First-principles data

Q: What does r2SCAN+rVV10 give for rhombohedral Tl3SbS3 [R3m]?
A: The net magnetic moment μ is 0.00 μB/atom.

Q: What does rev-vdW-DF2 give for rhombohedral LuInSe2 [R-3m]?
A: The mean atomic volume is 27.2 A^3/atom.

Q: What does r2SCAN meta-GGA give for cubic HfPtSi [F-43m]?
A: The net magnetic moment μ is 0.00 μB/atom.

Task: estimate the r2SCAN+D4 result for RhIr2Te3Cl3 [C2/m].
Answer: mean atomic volume 24.5 A^3/atom

Task: estimate the r2SCAN meta-GGA result for trigonal Nb2VC2 [P3m1].
Answer: enthalpy of formation -0.55 eV per atom

Q: What does DFT (PBE) give for tetragonal Ba3Mn2Sb2F4 [I4/mmm]?
A: The net magnetic moment μ is 0.00 μB/atom.

Task: estimate the DFT (PBE) result for tetragonal ordered Ba0.5Sr0.5HfO3 [I-42m].
Answer: net magnetic moment μ 0.00 μB/atom

Q: What does r2SCAN+rVV10 give for KOsO3 [Pm-3m]?
A: The maximum on-site magnetic moment is 0.97 μ_B, the net magnetization is 0.00 T and the energetic preference for ferromagnetism over the lowest-lying alternative ordering is -180 meV per magnetic atom.

Task: estimate the PBE linear response result for orthorhombic Rb3CrI5Cl [Amm2] (transition: Néel).
Answer: θ_CW (linear response) -38 K and spin-wave bandwidth (linear response) 7 meV

Task: estimate the DD-RSH-CAM with spin-orbit coupling result for orthorhombic PbBrCl [Pnma].
Answer: calculated bandgap 4.31 eV

Q: What does r2SCAN meta-GGA give for YPt2In [R-3m] (no spin)?
A: The compression modulus is 101 GPa.

In the lab, SnO (P4/nmm) shows a density of 6.45 g/cm³ (given as specific gravity) and a cohesive energy of 837.1 kJ/mol (enthalpy of atomisation at 298.15 K).
Task: estimate the DFT (PBE) result for orthorhombic SnO [Pbcm].
Answer: D_calc 5.69 g cm⁻³, formation energy ΔE_cp relative to the most competing phases 46 meV atom⁻¹ and cohesive energy of the solid 4.36 eV per atom

When Si2ON2 (Cmc21) is measured, the shear modulus is 100 GPa (ceramic, 99.6% dense) and the Young's modulus is 220 GPa (ceramic, hot-pressed).
Task: estimate the DFT (PBE) result for orthorhombic Si2ON2 [Pbca].
Answer: modulus of rigidity (G) 102 GPa and E 255 GPa

Q: What does HSE06 hybrid DFT give for orthorhombic ordered Ir2Te0.5S2.5 [P2_12_12]?
A: The calculated minimum vertical gap between the valence and conduction bands is 1.30 eV.

Task: estimate the G0W0 with the Bethe-Salpeter equation (from r2SCAN) result for rhombohedral RbScS2 [R-3m] (remark: estimated for the indirect exciton, with the direct one at 3.93 eV).
Answer: calculated optical energy gap from BSE on top of G0W0 3.02 eV

Q: What does DFT (PBE) give for BiBr3 [P213]?
A: The calculated bandgap is 2.75 eV.

When Sr2Cu3O4Br2 (I4/mmm) is measured, the volume is 18.22 Å³/atom (diffraction).
Q: What does r2SCAN+rVV10 give for tetragonal Sr2Cu3O4Br2 [I4/mmm]?
A: The mean atomic volume is 17.9 A^3/atom.

Task: estimate the DFT (PBE) result for monoclinic V3ReOs2Be2 [C2].
Answer: net magnetic moment μ 0.00 μB/atom

Q: What does r2SCAN+U give for rhombohedral Ca2CrRuO6 [R-3]?
A: The enthalpy of formation is -2.46 eV per atom.

Q: What does r2SCAN meta-GGA give for monoclinic KTlPb2S3 [Pm]?
A: The mean atomic volume is 30.6 A^3/atom.

Q: What does the Bethe-Salpeter equation (on r2SCAN's bands) give for hexagonal AcHCl2 [P6_3/mmc]?
A: The BSE-calculated electron–hole binding energy of the lowest-lying spin-singlet exciton is 1.237 eV, the E(first bright exciton) − E(S_1) is 37 meV, the total oscillator strength per unit volume of the lowest-energy bright exciton is 7.67 per nm³, the oscillator strength f of the lowest-energy bright exciton, maximized over light polarization is 11.5 per nm³ and the energy of the lowest singlet exciton relative to the lowest triplet is 392.7 meV.

Task: estimate the r2SCAN+rVV10 result for orthorhombic SrPdHfTe3 [Cmcm].
Answer: D_calc 7.77 g cm⁻³, formation energy ΔE_cp relative to the most competing phases 106 meV atom⁻¹, cohesive energy of the solid 4.57 eV per atom and total DOS at the Fermi energy 0.17 per eV per atom

Task: estimate the HSE06 hybrid DFT result for tetragonal Cs2CuAlF6 [P4/mmm].
Answer: calculated bandgap 3.97 eV

Q: What does PBEsol+DMFT at 600 K, paramagnetic give for tetragonal La2Mn2O3S2 [I4/mmm] (double counting: following, kelvin: 600)?
A: The paramagnetic bandgap E_g calculated with DMFT is 3.1 eV, the maximum persistent local magnetic moment along one axis in the paramagnetic state (DMFT) is 4.8 μ_B and the maximum DMFT instantaneous local moment √⟨m_z²⟩ is 4.78 μ_B.